DFT results

HSEsol predicts that AsCs4PRb2 (P-6m2) has a calculated direct gap Eg,dir of 0.680 eV.
HSE06 predicts that Au2Ba4OS7Sr (Cm) (+3% isotropic strain within the (100) plane) has a calculated direct gap Eg,dir of 1.137 eV.
PBEsol gives Ti2Ru3Sn (P-3m1) (on the lattice of Sc2Ru3Sn) a calculated direct gap Eg,dir of 0.370 eV.
evGW@r2SCAN gives Mg4SeTe3 (I-42m) (+0.8% isotropic strain within the (001) plane) a calculated direct gap Eg,dir of 3.962 eV.
TASK gives CdZn4Se2Te3 (R3m) a calculated direct gap Eg,dir of 1.877 eV.
MGGAC gives O4PbSr3 (Amm2) a calculated direct gap Eg,dir of 2.304 eV.
mBEEF gives Cl5K2P (I4mm) a calculated direct gap Eg,dir of 3.631 eV.
HSE06 predicts that N2NaP (Fd-3m) has a calculated direct gap Eg,dir of 1.621 eV.
B1WC predicts that CuAu-ordered silver indium selenide (P-4m2) has a calculated direct gap Eg,dir of 0.680 eV. As measured, AgInSe2 (chalcopyrite, I-42d) has a band gap of 1.24 eV (300 K).
B1WC gives SiSn (P-6m2) (at 2 GPa) a calculated direct gap Eg,dir of 0.916 eV.
M06-SX gives B2CdO6Pb (R-3) (+2.4% isotropic strain within the (10-10) plane) a calculated direct gap Eg,dir of 3.680 eV.
GW (G₀W₀@r2SCAN) gives InO6ScZn3 (R3m) (at 8 GPa) a calculated direct gap Eg,dir of 3.281 eV.
LDA gives CuKTe (P-6m2) a calculated direct gap Eg,dir of 0.790 eV.
TASK predicts that B2BaMgS6Sr (Cm) (+1% isotropic strain within the (100) plane) has a calculated direct gap Eg,dir of 2.945 eV.
HSE06 gives BaO2 (Immm) a calculated direct gap Eg,dir of 4.010 eV.
r2SCAN gives Al6AsP5 (P3m1) (at 0.5 GPa) a calculated direct gap Eg,dir of 2.607 eV.
HSE06 predicts that HfMg2O6Ti (R3) (-0.75% uniaxial strain parallel to [0001]) has a calculated direct gap Eg,dir of 5.516 eV.
r2SCAN gives half-Heusler NaZnSb (F-43m) a calculated direct gap Eg,dir of 0.469 eV.
vdW-DF2 gives Ge4P4Ru (P1) (+3% isotropic strain within the (001) plane) a calculated direct gap Eg,dir of 1.025 eV.
r2SCAN predicts that IKMgTe (P3m1) has a calculated direct gap Eg,dir of 3.189 eV.
TASK gives Mg2SSe4Zn3 (R3m) a calculated direct gap Eg,dir of 3.198 eV.
HSE12 predicts that AgSe2Y (C2/m) has a calculated direct gap Eg,dir of 2.963 eV.
HSE03 predicts that luzonite AsCu3S4 (remark: doubtful) has a calculated direct gap Eg,dir of 1.023 eV. In experiments on it, the band gap is 1.2 eV.
DD-RSH-CAM predicts that AlGaN4Sc2 (C2/m) has a calculated direct gap Eg,dir of 3.229 eV.